DFT results

Compound; Space group; System; lab value; Theory; Remark; Result
Ti8CN3; P2/m; -; -; GGA-PBEsol; -; atomic volume 12.2 Å³ per atom
BiInO2Se; I4mm; -; -; PBE+D4; doubtful: it includes the strain energy of another functional's geometry; E_form -1.00 eV/atom
tungsten disulfide; -; ultrathin sheet; -; GGA-PBE; without LO-TO splitting; highest phonon wavenumber at q = 0 (without LO–TO splitting) 430 1/cm
PbZnSeTe; R3m; -; -; GLLB-SC; -; hole effective mass m_h* harmonically averaged over directions 0.627 m_e
NbSn2S6; P-3m1; -; -; rev-vdW-DF2; -; "ρ_calc 4.461 g cm⁻³; average nearest-neighbour interatomic distance 2.551 angstrom; a 3.578 angstrom; unit-cell edge length c 17.54 angstrom; ⟨d⟩ from the Nb site to its 6 NNs 2.524 angstrom"
Be3MnAu3Hg; R3; +1.5% biaxial strain in the (0001) plane; -; PET-OMat-S (machine-learned potential); -; "total energy per atom referenced to zero strain 3.297 meV per atom; average in-plane normal stress (+ tensile, − compressive) 2.340 GPa"
trigonal Te; P3221; -; shear modulus 16 GPa (trigonal), Young's modulus 40 GPa (hexagonal), C11 34.4 GPa (trigonal, single crystal, 298 K), C12 8.45 GPa (single crystal), C13 24.9 GPa (single crystal), C33 72.2 GPa (single crystal, 295 K, sound velocity); PBE+D3(BJ); -; "polycrystalline shear modulus in the Voigt-Reuss-Hill approximation 24.31 GPa; E_VRH 59.99 GPa; elastic modulus C11 57.46 GPa; elastic modulus C12 13.10 GPa; elastic modulus C13 33.59 GPa; elastic modulus C33 84.04 GPa"
Hf3Si3N8; C2; -; -; MACE-MPA-0 (machine-learned potential); -; "polycrystalline shear modulus in the Voigt-Reuss-Hill approximation 55.90 GPa; E_VRH 150.8 GPa; Poisson's ratio (Hill) 0.349; polycrystalline P-wave velocity 5.730 km/s; polycrystalline transverse sound velocity 2.757 km/s; elastic Debye temperature θ_D 405.3 K"
Re3Co3Pt2; P-6m2; -; -; GGA-PBEsol; -; atomic volume 13.1 Å³ per atom
FeRuP; Amm2; -; -; MACE-MPA-0 (machine-learned potential); -; minimum optical phonon frequency ω_min at the Γ point (imaginary modes negative) 91.09 1/cm
PtSi4; P4/nbm; -; -; r²SCAN; doubtful: the k-mesh, or the interpolation on it, may be too coarse; electronic DOS in a window of about ±0.2 eV centered on the Fermi energy 0.267 states/eV per atom
Ba2TiNbO6; P4/mmm; -1% biaxial strain in the (001) plane; -; LDA; -; atomic volume 12.6 Å³ per atom